Calculated properties

formula & symmetry & system & method & result & experiment \\
\hline
Rh₈Au & I4/mmm, No. 139 & - & SevenNet-l3i5 (machine-learned potential) & elastic constant C44 118.4 GPa; Poisson's ratio (Hill average) 0.350; longitudinal speed of sound in a polycrystal 5.232 km/s; transverse speed of sound in a polycrystal 2.513 km/s; elastic Debye temperature 344.0 K & - \\
Pt₅Cu & P6̄2m, No. 189 & - & DFT (r2SCAN) & reflectance at 589 nm 68.99 %; refractive index at 589 nm 2.266; extinction coefficient at 589 nm 4.308; refractive index at 193 nm 1.440; extinction coefficient at 193 nm 1.396 & - \\
In₂Ga₂P₃As & Pm, No. 6 & -0.75% equibiaxial strain in (001) & DFT (LDA) & calculated smallest direct gap 0.146 eV & - \\
Ca₃Ir₂O₆ & R3̄c, No. 167 & - & DFT (r2SCAN) & energy of formation -2.02 eV/atom & - \\
Mo₄IrRhCu₂ & P4/mmm, No. 123 & -4.5% biaxial strain in (001), no Poisson relaxation & DFT (LDA) & density of states within about 0.2 eV of the Fermi level 0.958 states/eV per atom & - \\
BaSi2 & P4332 & +1.5% biaxial strain in the (001) plane & WC & volume 25.3 Å³/atom & unstrained BaSi2 (P-3m1): volume = 25.20 Å³/atom (diffraction) \\
Cu3Au-type Pt₃In & - & uniaxial [110] strain of -1.6% & hybrid DFT (HSE06) & density of states within about 0.2 eV of the Fermi level 0.521 states/eV per atom; mean Fermi velocity 5.647 10⁵ m/s & - \\
TaAu₃ & P6̄m2, No. 187 & - & DFT (PBEsol) & energy of formation -0.03 eV/atom & - \\